{"formula": "In2Ga2P3As", "sg": "Pm, No. 6", "xc": "PBE+D3(BJ)", "calculated band gap Eg [eV]": 0.64}
{"formula": "HfTiO4", "sg": "P21/m", "experiment": "HfTiO4 (orthorhombic, Pbcn): optical gap 3.42 eV (nanostructure, nanocrystalline sputtered film, allowed indirect transition, optical transmission)", "xc": "hybrid DFT (HSE06)", "calculated band gap Eg [eV]": 4.50}
{"formula": "Ti3Ag (0001) surface", "sg": "P63/mmc, No. 194", "case": "4.8-Å-thick slab", "xc": "DFT-PBEsol", "calculated band gap Eg [eV]": 0.00}
{"formula": "Al3GaPBi2Sb", "sg": "Cm, No. 8", "xc": "PBEsol+D3", "calculated band gap Eg [eV]": 0.32}
{"formula": "ordered Ge0.5Sn0.5O2 (100) surface", "sg": "Cmmm, No. 65", "case": "13.1-Å-thick slab", "xc": "DFT-PBE", "calculated band gap Eg [eV]": 0.66}
{"formula": "TiSnS4 (110) surface", "sg": "Imma, No. 74", "case": "12.5-Å-thick slab", "xc": "hybrid DFT (HSE06)", "calculated band gap Eg [eV]": 1.26}
{"formula": "zinc-blende Si0.5Ge0.5 (110) surface", "sg": "F-43m, No. 216", "case": "21.8 Å film with H-terminated surfaces", "experiment": "Si0.5Ge0.5 (alloy, amorphous): optical gap 1.43 eV (film, hydrogenated a-Si,Ge:H, about 50 at.% Ge, magnetron sputtered, Tauc plot)", "xc": "DFT (LDA)", "calculated band gap Eg [eV]": 0.70}
{"formula": "TiTaO4", "sg": "I41md, No. 109", "xc": "r2SCAN+rVV10", "calculated band gap Eg [eV]": 0.00}
{"formula": "Hf2ZrS6", "case": "sheet", "xc": "HSE06@PBE", "calculated band gap Eg [eV]": 2.24}
{"formula": "Ru2Ni", "sg": "P-3m1", "xc": "DFT-PBE", "calculated band gap Eg [eV]": 0.00}
{"formula": "LaIr3B2", "sg": "P6/mmm, No. 191", "experiment": "band gap 0 eV (CaCu5 type (hP6), a metal, no gap)", "xc": "optB88-vdW", "calculated band gap Eg [eV]": 0.00}
{"formula": "ordered Hf0.5Zr0.5O2 (010) surface", "sg": "Pmmn, No. 59", "case": "3.6-Å-thick slab", "xc": "HSE06@PBE", "calculated band gap Eg [eV]": 5.50}
{"formula": "Bi2SeSCl2", "sg": "Pmc21, No. 26", "xc": "PBE+D3(BJ)", "calculated band gap Eg [eV]": 1.70}
{"formula": "4H-carborundum (10-10) surface", "case": "8.0 Å film with H-terminated surfaces", "experiment": "bulk SiC (4H, P63mc): band gap 3.2 eV (scanning tunnelling spectroscopy)", "xc": "HSE06@PBE", "calculated band gap Eg [eV]": 3.77}
{"formula": "ZnGePAs (11-20) surface", "sg": "R3m, No. 160", "case": "8.0-Å-thick slab", "xc": "DFT-PBEsol", "calculated band gap Eg [eV]": 0.24}
{"formula": "wurtzite ZnO", "sg": "P63mc", "case": "(10-10) surface, 8.5 Å film", "experiment": "bulk ZnO (P63mc): band gap 3.2 eV (bulk)", "xc": "HSE06@PBE", "calculated band gap Eg [eV]": 2.63}
{"formula": "rutile hafnium(IV) oxide", "experiment": "HfO2 (phase not stated): band gap 5.68 eV (approximate value)", "xc": "HSEsol", "calculated band gap Eg [eV]": 5.44}
{"formula": "GeSiO4", "sg": "C2221", "case": "(110) surface, 15.2 Å film", "xc": "DFT-PBE", "calculated band gap Eg [eV]": 4.12}
{"formula": "ZnCl2", "sg": "R-3m", "xc": "r2SCAN+rVV10", "calculated band gap Eg [eV]": 4.87}
{"formula": "Cs3Rb3Cl3I2Br", "sg": "Cmm2, No. 35", "xc": "DFT (r2SCAN)", "calculated band gap Eg [eV]": 4.73}
{"formula": "Si5Ge3", "sg": "P-43m", "xc": "PBEsol0", "calculated band gap Eg [eV]": 1.63}
{"formula": "CoPtSi4", "sg": "C2/m, No. 12", "xc": "DFT-PBE", "calculated band gap Eg [eV]": 0.00}
{"formula": "NbW2 (010) surface", "sg": "Fmmm, No. 69", "case": "6.8-Å-thick slab", "xc": "DFT-PBE", "calculated band gap Eg [eV]": 0.00}
{"formula": "alpha-cristobalite SiO2", "sg": "P43212", "case": "(001) surface, 5.3 Å film", "experiment": "bulk SiO2 (amorphous, fused silica): band gap 9.0 eV (298 K)", "xc": "hybrid DFT (HSE06)", "calculated band gap Eg [eV]": 4.98}
{"formula": "Janus SnSSe", "sg": "P3m1", "case": "sheet, 2 layers", "experiment": "SnSSe (alloy, P-3m1): band gap 1.59 eV (nanostructure, diffuse reflectance)", "xc": "PBE0@PBE", "calculated band gap Eg [eV]": 2.22}
{"formula": "ScInAl2N4", "sg": "P3m1, No. 156", "xc": "B3LYP", "calculated band gap Eg [eV]": 3.17}
{"formula": "KSF", "case": "(110) surface slab, ≈12 Å thick, F → Br substitution at the outermost F sites", "xc": "hybrid DFT (HSE06)", "calculated band gap Eg [eV]": 2.77}
{"formula": "α-germanium(II) selenide", "case": "2D sheet, thickness of 3 layers", "experiment": "GeSe (Pnma): band gap 1.26 eV (nanostructure, 4 layers, diffuse reflectance)", "xc": "optB88-vdW", "calculated band gap Eg [eV]": 1.15}
{"formula": "Cd2Zn2TeSe3", "sg": "Fmm2, No. 42", "xc": "PBE+D3", "calculated band gap Eg [eV]": 0.58}
{"formula": "Ga2AlSb3 (11-20) surface", "sg": "P3m1, No. 156", "case": "4.4-Å-thick slab", "xc": "HSE06@PBE", "calculated band gap Eg [eV]": 1.65}
{"formula": "Se", "sg": "P3121", "experiment": "band gap 1.77 eV (hexagonal)", "xc": "PBE+D3(BJ)", "calculated band gap Eg [eV]": 0.42}
{"formula": "3R-MoS2", "sg": "R3m", "case": "sheet, 2 layers", "xc": "HSE06@PBE", "remark": "doubtful: the step to a band edge, which was taken from another method's bands, may not hold here", "calculated band gap Eg [eV]": 1.76}